Computed values

Within optB88-vdW, Pb4Sn2Se5Te in P3m1, no. 156 (pressure: 6 GPa) is found to have a volume of 27.8 Å³/atom.

Within PET-OMat-S (machine-learned potential), MnPt in Pmma (remark: doubtful: it relaxed to a cell whose proportions differ from the given one's by over 8%) is found to have a volume of 15.2 Å³/atom. Experimentally, MnPt (P4/mmm) has a volume of 14.66 Å³/atom (diffraction).

Within r2SCAN+SOC, Cu3IrIn8 in Pm-3m, no. 221 (pressure: 1.5 GPa) is found to have a volume of 20.6 Å³/atom.

Within EAM (force field), CuNi5Al2 in I4/mmm, no. 139 is found to have a volume of 12.2 Å³/atom.

Within TM, NbNi in Pmma, no. 51 (under uniaxial strain of +2.4% in the [001] direction) is found to have a volume of 14.0 Å³/atom.

Within DFT-r2SCAN, Li2CdSiS2Se2 in Pm, no. 6 is found to have a volume of 22.1 Å³/atom.

Sn2PtS6 in C2/m (at 6 GPa) was studied in r2SCAN+D3(BJ), where its volume equals 19.5 Å³/atom.

C6H12CuN2O8 in P-1, no. 2 was studied in r2SCAN+D3(BJ), where its volume equals 8.7 Å³/atom. Experiment gives it a volume of 9.14 Å³/atom (100 K, diffraction).

La3Mg4Lu in P4/mmm, no. 123 was studied in DFT-HSE06, where its volume equals 30.2 Å³/atom.

Au2CoSn in F-43m, no. 216 was studied in rev-vdW-DF2, where its volume equals 17.0 Å³/atom.

HSbTe2 in C2/m was studied in DFT (LDA), where its volume equals 25.6 Å³/atom.

Cs2FeSe2O6 in R-3m was studied in DFT-r2SCAN, where its volume equals 17.6 Å³/atom.